First-principles data

* Ac3MnSi5 (P-62m): r2SCAN maximum magnetic moment on an individual atom 3.30 Bohr magnetons, magnetic polarization J 0.15 T, magnitude of the spin polarization at the Fermi level 13 %, min(E_non-FM) − EFM 33 meV per magnetic atom
* MnPtSi (manganese platinum silicide) (Pnma): r2SCAN maximum magnetic moment on an individual atom 3.69 Bohr magnetons, magnetic polarization J 0.94 T, magnitude of the spin polarization at the Fermi level 1 %, min(E_non-FM) − EFM 14 meV per magnetic atom [lab value: saturation moment per atom = 0.9667 μB (powder, in a saturating field, 1.8 K, SQUID magnetometry)]
* NaPd6Ag (P63/mmc): r2SCAN (remark: the magnetic order is undecided) maximum magnetic moment on an individual atom 0.20 Bohr magnetons, magnetic polarization J 0.11 T, magnitude of the spin polarization at the Fermi level 3 %, min(E_non-FM) − EFM 1 meV per magnetic atom
* CaFeCoSi2 (I-4m2): r2SCAN (remark: the magnetic order is undecided) maximum magnetic moment on an individual atom 1.55 Bohr magnetons, magnetic polarization J 0.00 T, magnitude of the spin polarization at the Fermi level 0.00 %
* BiMnO(PO4) (P21/c): r2SCAN+U maximum magnetic moment on an individual atom 4.21 Bohr magnetons, magnetic polarization J 0.00 T, min(E_non-FM) − EFM -2 meV per magnetic atom
* Cr8PaTiSn7As7O48 (P1): r2SCAN+U (remark: the magnetic order is undecided) maximum magnetic moment on an individual atom 2.43 Bohr magnetons, magnetic polarization J 0.00 T, min(E_non-FM) − EFM -1 meV per magnetic atom
* FeW7Se15S (Cm): r2SCAN+rVV10 (remark: the magnetic order is undecided) maximum magnetic moment on an individual atom 2.62 Bohr magnetons, magnetic polarization J 0.05 T, magnitude of the spin polarization at the Fermi level 99 %, min(E_non-FM) − EFM -0.2 meV per magnetic atom
* PrCo2Ga (Pmma): r2SCAN (remark: 4f moments left out; the magnetic order is undecided) maximum magnetic moment on an individual atom 1.98 Bohr magnetons, magnetic polarization J 0.58 T, magnitude of the spin polarization at the Fermi level 7 %, min(E_non-FM) − EFM 3 meV per magnetic atom
* KBaCrO3I (P4/nmm): r2SCAN+rVV10 maximum magnetic moment on an individual atom 1.89 Bohr magnetons, magnetic polarization J 0.00 T, magnitude of the spin polarization at the Fermi level 0.00 %, min(E_non-FM) − EFM -11 meV per magnetic atom
* Ru2NbO6 (ruthenium niobium oxide) (Pmmn): r2SCAN (remark: the magnetic order is undecided) maximum magnetic moment on an individual atom 0.69 Bohr magnetons, magnetic polarization J 0.00 T, magnitude of the spin polarization at the Fermi level 0.00 %
* La3NiInS7 (lanthanum nickel indium sulfide) (P63): r2SCAN maximum magnetic moment on an individual atom 1.41 Bohr magnetons, magnetic polarization J 0.00 T, min(E_non-FM) − EFM -14 meV per magnetic atom
* Sc-Co-Ga compound ScCo7Ga16 (I4/mmm): r2SCAN maximum magnetic moment on an individual atom 1.21 Bohr magnetons, magnetic polarization J 0.09 T, magnitude of the spin polarization at the Fermi level 11 %
* La23RuO24(O2)12 (Pm): r2SCAN (remark: the magnetic order is undecided) maximum magnetic moment on an individual atom 2.97 Bohr magnetons, magnetic polarization J 0.05 T, min(E_non-FM) − EFM 0.0 meV per magnetic atom
* Fe-Pt compound Fe17Pt2 (Fmmm): r2SCAN maximum magnetic moment on an individual atom 3.02 Bohr magnetons, magnetic polarization J 2.30 T, magnitude of the spin polarization at the Fermi level 63 %, min(E_non-FM) − EFM 40 meV per magnetic atom
* V-Mn-Fe compound V9Mn8Fe2 (R3): r2SCAN maximum magnetic moment on an individual atom 2.80 Bohr magnetons, magnetic polarization J 0.26 T, magnitude of the spin polarization at the Fermi level 10 %
* Ca3LaGdTh3Br24 (Pm): r2SCAN+rVV10 (remark: the magnetic order is undecided) maximum magnetic moment on an individual atom 6.98 Bohr magnetons, magnetic polarization J 0.09 T, min(E_non-FM) − EFM -1 meV per magnetic atom